{"formula": "Ca2YAu2O4Cl", "sg": "P-3m1", "xc": "r2SCAN", "remark": "with spin-orbit coupling", "energy above competing phases [meV/atom]": 51}
{"formula": "Ag5Ga4Te9", "sg": "C2", "xc": "r2SCAN", "volume [Å³ per atom]": 30.7}
{"formula": "In2SbP", "sg": "I-42d", "case": "(110) surface", "xc": "r2SCAN+rVV10", "ionization energy [eV]": 5.08}
{"formula": "AlTe3", "sg": "#72", "xc": "r2SCAN+D4", "magnetic moment [μB per atom]": 0.00}
{"formula": "carborundum (SiC)", "sg": "#187", "xc": "r2SCAN", "volume [Å³ per atom]": 10.5, "experimental value": "SiC (R3m): volume = 10.36 Å³/atom (diffraction)"}
{"formula": "BaSrAl2Ge2N6", "sg": "Pc", "xc": "HSE06", "formation energy [eV per atom]": -0.87}
{"formula": "CaCs2SiTe4", "sg": "#121", "xc": "r2SCAN+rVV10", "magnetic moment [μB per atom]": 0.00}
{"formula": "AuGe7V16O48", "sg": "#1", "xc": "r2SCAN+U", "calculated band gap [eV]": 1.10}
{"formula": "Ga4Cu3Ni8Ge4(0 0 1) surface", "sg": "#38", "case": "slab: large", "xc": "r2SCAN", "adsorption energy of H by r2SCAN [eV]": -0.49, "adsorption energy of CH3 by r2SCAN [eV]": 0.70, "adsorption energy of H less that of CH3 by r2SCAN [eV]": -1.19}
{"formula": "platinum ditelluride (PtTe2)", "sg": "#166", "xc": "r2SCAN+rVV10", "formation energy [eV per atom]": -0.40, "experimental value": "PtTe2 (P-3m1): formation enthalpy = -81 kJ/mol (powder, 298.15 K, calorimetry)"}
{"formula": "α-CrSr2O4", "xc": "r2SCAN+U", "magnetisation [T]": 0.00, "lead of parallel spins over the best other order [meV per magnetic atom]": -58}
{"formula": "WTa14Ti2Si4B18", "sg": "#65", "xc": "r2SCAN", "formation energy [eV per atom]": -0.80}
{"formula": "YGa8Al7As16", "sg": "I-42m", "case": "(101) surface", "xc": "r2SCAN", "surface energy [J/m²]": 0.74}
{"formula": "V3TaSe8", "sg": "#187", "xc": "r2SCAN+rVV10", "elongation of the equilibrium shape": 1, "flatness of the equilibrium shape": 4.33, "share of the equilibrium shape on its main form of face [%]": 54, "mean surface energy of the equilibrium shape [J/m²]": 0.39, "formation energy of a 5 nm particle [eV per atom]": -0.774}
{"formula": "LaNaTe2", "sg": "#166", "xc": "r2SCAN+rVV10", "volume [Å³ per atom]": 34.1}
{"formula": "Sn5Cu3Pt2Hf2Sc3", "sg": "#5", "xc": "r2SCAN", "bulk modulus [GPa]": 113}
{"formula": "dicesium chromate (Cs2CrO4)", "sg": "#62", "xc": "r2SCAN+U", "calculated least direct gap [eV]": 3.51, "calculated band gap with spin-orbit coupling [eV]": 3.49}
{"formula": "Sr2TiGeO6", "sg": "Fm-3m", "xc": "HSEsol", "volume [Å³ per atom]": 11.1}
{"formula": "AgLa15O24(1 0 1) surface", "sg": "#87", "xc": "r2SCAN", "remark": "may be polar", "surface energy [J/m²]": 1.06}
{"formula": "Au11Cu2K3", "sg": "#11", "xc": "r2SCAN", "magnetic moment [μB per atom]": 0.00}
{"formula": "NiBa2KCl3", "sg": "#123", "xc": "r2SCAN+rVV10", "magnetic moment [μB per atom]": 0.00}
{"formula": "Ni4IrPd3", "sg": "P4/mmm", "xc": "r2SCAN", "largest atomic moment [μB]": 0.98, "magnetisation [T]": 0.63, "size of the spin polarisation at Fermi level [%]": 65, "lead of parallel spins over the best other order [meV per magnetic atom]": 34}
{"formula": "In15NiY15CaO48", "sg": "#1", "xc": "HSE06", "volume [Å³ per atom]": 12.7}
{"formula": "Ga5Pd3La2", "sg": "#72", "xc": "r2SCAN", "formation energy [eV per atom]": -0.86}
{"formula": "RuCd2Cl6", "sg": "#58", "xc": "G0W0@r2SCAN (with r2SCAN's spin-orbit coupling added)", "calculated least direct gap by G0W0 with spin-orbit coupling [eV]": 2.49, "calculated excess of the least direct gap over the band gap by G0W0 with spin-orbit coupling [eV]": 0.01}
{"formula": "Hf7ScN10(3 0 -1) surface", "sg": "#6", "xc": "r2SCAN", "surface energy [J/m²]": 1.39}
{"formula": "KY2Th6Al14Te2", "sg": "R-3m", "xc": "r2SCAN", "shear modulus [GPa]": 46, "Young's modulus [GPa]": 112}
{"formula": "NiTi(PO4)2", "sg": "P21/c", "xc": "r2SCAN+U", "formation energy [eV per atom]": -2.49}
{"formula": "Si2(CN2)N2", "sg": "Aea2", "case": "(100) surface", "xc": "RPBE", "adsorption energy of NH3 by RPBE [eV]": -1.56}
{"formula": "BaAl2As2", "sg": "P21/c", "xc": "r2SCAN+rVV10", "shear modulus [GPa]": 28, "Young's modulus [GPa]": 70}
{"formula": "Sm3Sc(HO2)(SeO4)4(OH)3·4H2O(1 1 0) surface", "sg": "#1", "xc": "r2SCAN+rVV10", "surface energy [J/m²]": 0.49}
{"formula": "TaAl6CuBa16Sb8S40", "sg": "#8", "xc": "HSEsol", "formation energy [eV per atom]": -1.53}